Computed values

Compound, Symmetry, System, Method, Remark, Result, expt.
AlN, -, -, r2SCAN, -, net magnetization 0.00 μB/atom, -
InI₂, #80, -, PBE, -, mass per unit volume 3.26 g/cc; cohesive energy per atom 2.17 eV atom⁻¹, InI2 (phase not stated): density 4.7 g/cm³ (298 K)
LaOsC₂, #9, -, r2SCAN, -, ΔH_f -0.15 eV atom⁻¹, -
KCoF₄, #160, -, HSE06, -, computed electronic band gap 2.97 eV, -
RbTlPbO₂, #12, -, r2SCAN+rVV10, -, mass per unit volume 8.10 g/cc; decomposition energy ΔE_d (compound minus competing phases) 33 meV/atom; cohesive energy per atom 3.57 eV atom⁻¹, -
LaAcTi₂O₆, #155, -, r2SCAN, -, mean atomic volume 12.6 Å^3/atom, -
Ba₂Rh₃In, #166, -, r2SCAN, -, net magnetization 0.00 μB/atom, -
CsBaBr₃, #62, -, r2SCAN+rVV10, -, ΔH_f -2.29 eV atom⁻¹, -
ThSiI, #164, -, optB86b-vdW, -, net magnetization 0.00 μB/atom, -
Tl₂PbCdSe₄, #23, -, r2SCAN+rVV10, -, mass per unit volume 8.25 g/cc; decomposition energy ΔE_d (compound minus competing phases) 72 meV/atom; cohesive energy per atom 2.96 eV atom⁻¹, -
CsYCdSe₃, #63, -, HSEsol, -, net magnetization 0.00 μB/atom, -
Ta₂VO₄, #58, -, r2SCAN, -, shear modulus μ 129 GPa; elastic modulus (E) 315 GPa, -
monoclinic YbNbO₄, -, -, PBE, -, max. atomic moment 0.83 Bohr magnetons; μ_0M_s 0.16 T; magnitude of the spin polarization at the Fermi level 100 %; energy of the lowest non-ferromagnetic order relative to the ferromagnetic state 2 meV per magnetic atom, -
B2 RbI, -, -, HSE06, -, mean atomic volume 44.5 Å^3/atom, RbI (Fm-3m): volume 49.47 Å³/atom (diffraction)
IrBeAl, #43, -, r2SCAN, -, net magnetization 0.00 μB/atom, -
Al₃BO₆, #4, -, HSE06, -, mean atomic volume 8.2 Å^3/atom, -
Ba2FeReO6, P63mc, "double counting: following, kelvin: 600", PBEsol+DMFT at 600 K, -, share of the density of states projected onto magnetic ions at the poorer gap edge in dynamical mean-field theory (0 if there is no gap or a wide band sets it) 0.0 %, -
CsKCdO₂, #15, -, r2SCAN, -, mean atomic volume 22.1 Å^3/atom, -
NaO₃, #44, -, HSE06, -, computed electronic band gap 3.30 eV, -
LiCu₃Cl₄, #5, -, r2SCAN, -, ΔH_f -0.93 eV atom⁻¹, -
ScB₂CO₆, #1, -, r2SCAN, -, ΔH_f -2.46 eV atom⁻¹, -
CaMg₄ZnP₄, #6, -, HSE06, -, computed electronic band gap 1.99 eV, -
ErS, #225, -, r2SCAN, 4f moments left out, net magnetization 0.00 μB/atom, -
NaMn₂AsTe, #107, -, r2SCAN, -, largest altermagnetic band splitting 0.66 eV; average AM spin splitting 0.251 eV; E(lowest non-altermagnetic order) − E(lowest altermagnetic order) 5.7 meV per magnetic atom, -